First-principles data

Within PBEsol+DMFT, rhombohedral Sc4IrNi2Zn (space group R-3m, #166) is found to have a maximum PM-phase persistent d-shell moment of 0.090 μ_B, a max. instantaneous d moment of 1.016 μ_B and a mass enhancement m*/m of 1.143.
rhombohedral LaAlS3 (space group R-3c, #167) (-3% uniaxial strain along [1-100]) was studied in DFT-HSE06 (remark: doubtful: the cells may differ in a second way, such as a distortion that only some of them made, so their differences needn't come from the stated change), where its calculated Eg equals 2.20 eV.
Within DFT-r2SCAN, orthorhombic ordered GaSb0.5As0.5 (space group Imm2, #44) is found to have a crystallographic density Dx of 5.125 g/cm³, an average nearest-neighbor distance of 2.514 angstrom, an a of 8.368 angstrom, a lattice parameter b of 10.18 angstrom and a c of 10.22 angstrom.
Within DFT-HSE06, BaHOI (space group P63mc) is found to have a formation energy from the elements of -2.02 eV per atom.
monoclinic ordered GeSe0.5Te0.5 (space group Cm, #8) was studied in r2SCAN+rVV10, where its average of the 5 shortest interatomic distances from the Ge site equals 2.975 angstrom.
Within r2SCAN+rVV10, monoclinic Rh6Pt (space group C2/m, #12) (+1.6% uniaxial strain along [010]) is found to have an atomic volume of 13.9 Å3/atom.
tetragonal Mg2AuInS4 (space group I-42m, #121) was studied in DFT-HSE06, where its atomic volume equals 23.3 Å3/atom.
hexagonal CaCu (space group P63/mmc, #194) (on the lattice of SrCu) was studied in DFT-PBEsol, where its mean density of states in a window of roughly ±0.2 eV centred on EF equals 0.619 states/eV per atom, its polycrystalline shear modulus in the Voigt-Reuss-Hill approximation equals 8.48 GPa, its E_Hill equals 20.46 GPa, its second-order elastic constant C11 equals 48.57 GPa, its second-order elastic constant C12 equals 19.12 GPa and its second-order elastic constant C13 equals -1.17 GPa.
tetragonal K3NbO4 (space group I-42m, #121) was studied in DFT-PBEsol (remark: without LO-TO splitting), where its maximum zone-center phonon frequency (no LO-TO splitting) equals 802 cm-1.
Within DFT-HSE06, Ruddlesden–Popper Sr3Ti2O7 (space group I4/mmm, #139) (-4.5% biaxial strain in the (110) plane, other dimensions held) is found to have a calculated direct band gap of 3.713 eV.
orthorhombic TiRu6Si5 (space group Cmmm, #65) was studied in DFT-HSE06, where its atomic volume equals 12.5 Å3/atom.
B20 RuGe was studied in DFT-HSE06, where its calculated Eg equals 0.65 eV. Experiment gives RuGe (P213) a band gap of 0.15 eV (B20 cubic, ceramic, electrical resistivity).
trigonal GaGeS3 (space group P-31m, #162) was studied in HSE06+D3(BJ), where its calculated Eg equals 2.05 eV.
monoclinic PtNi3Ge2Si2 (space group Pm, #6) was studied in DFT-r2SCAN, where its calculated Eg equals 0.00 eV.
cubic VF3 (space group Pm-3m, #221) (spins 90° spiral) was studied in DFT-PBEsol, where its average nearest-neighbor distance equals 1.918 angstrom.
Ca2FeRu3Si2P2 (space group Cm) was studied in DFT-r2SCAN, where its atomic volume equals 15.9 Å3/atom.